Simulation summary

Calculations on Zr₄Mo₂C₃ (P3m1) with DFT (PBEsol) yield an average DOS within approximately ±0.2 eV of the Fermi level of 0.990 states/eV per atom.
Calculations on KLuFeCl₆ (P312) with DFT (PBEsol) (remark: doubtful: the gap is so narrow that the bands may be crossed or inverted) yield a calculated band-gap energy of 0.05 eV.
Calculations on BN (Fmm2) (+1.5% shear strain between [100] and [010]) with GFN1-xTB (tight binding) yield a calculated smallest direct gap of 3.851 eV. Measurements on BN (hexagonal (layered), P63/mmc) find a smallest direct gap of 6.42 eV (film, 300 K, photocurrent excitation spectroscopy).
Calculations on Y6Rh2Al5SnGe4 (Amm2) with SevenNet-l3i5 (machine-learned potential) yield a VRH shear modulus G of 37.57 GPa, a VRH Young's modulus of 99.39 GPa, a Voigt-Reuss-Hill Poisson ratio ν_VRH of 0.323, a longitudinal sound speed in the polycrystalline material of 4.941 km/s, an aggregate shear-wave velocity VS of 2.528 km/s and a Debye temperature from elastic constants of 309.9 K.
Calculations on Mg3HgTi4N8 (P1) with PET-MAD-S 1.6 (machine-learned potential) yield a VRH shear modulus G of 51.83 GPa, a VRH Young's modulus of 138.0 GPa, a Voigt-Reuss-Hill Poisson ratio ν_VRH of 0.331, a longitudinal sound speed in the polycrystalline material of 6.663 km/s, an aggregate shear-wave velocity VS of 3.346 km/s and a Debye temperature from elastic constants of 475.9 K.
With MACE-MPA-0 (machine-learned potential), we obtain for ordered Sc₃Hf₀.₅Zr₀.₅ (Pmm2) a mean atomic volume of 23.3 Å3/atom.
With r2SCAN+rVV10, we obtain for C₆H₁₀F₆N₂Si (P2/c) (at 4 GPa) an electron band mass of 1.71 m_e.
Calculations on Al₄N₂AsSb (Pmm2) with DFT (PBEsol) yield a heat of formation of -0.46 eV/atom.
Calculations on TiCuAgF₈ (P3m1) (at 16 GPa) with DFT (PBEsol) (remark: doubtful) yield an average DOS within approximately ±0.4 eV of the Fermi level of 0.538 states/eV per atom and a largest on-site spin moment of 0.153 Bohr magnetons.
With r2SCAN meta-GGA, we obtain for Ni₃Fe (I4/mmm) (on the lattice of Ni3Al) an aggregate shear-wave velocity VS of 3.202 km/s and a Debye temperature from elastic constants of 478.8 K. Measurements on unstrained Ni3Fe (phase not stated) find a Debye temperature of 400 K (calorimetric, approximate value, specific heat).
Calculations on TiV2Mo (Fm-3m) with HISS yield an average DOS within approximately ±0.2 eV of the Fermi level of 1.362 states/eV per atom and an average vF of 4.358 10⁵ m/s.
Calculations on MnAu5 (Pmmn) (+1.2% biaxial strain in the (100) plane) with DFT (PBEsol) yield a net magnetization of 0.71 Bohr magnetons per atom.
With r2SCAN meta-GGA, we obtain for Ta₂NbW₈ (C2/m) (at 1.5 GPa) a length of lattice vector a of 16.31 angstrom, a b-axis length of 3.190 angstrom, a c-axis length of 7.162 angstrom, a ρ of 17.80 g cm⁻³, a ⟨dNN⟩ of 2.752 angstrom and a shortest center-to-vertex distance in the W coordination polyhedron of 2.745 angstrom.
Calculations on Ni₂AuAl (P4/mmm) with DFT (PBEsol) yield a calculated band-gap energy of 0.00 eV.
Calculations on Ag2CuAsS4 (Fmm2) with r2SCAN meta-GGA yield a ρ of 4.787 g cm⁻³ and a ⟨dNN⟩ of 2.312 angstrom.
Calculations on Ta₂NbAl₅ (I4/mmm) with r2SCAN meta-GGA yield a mean atomic volume of 16.2 Å3/atom.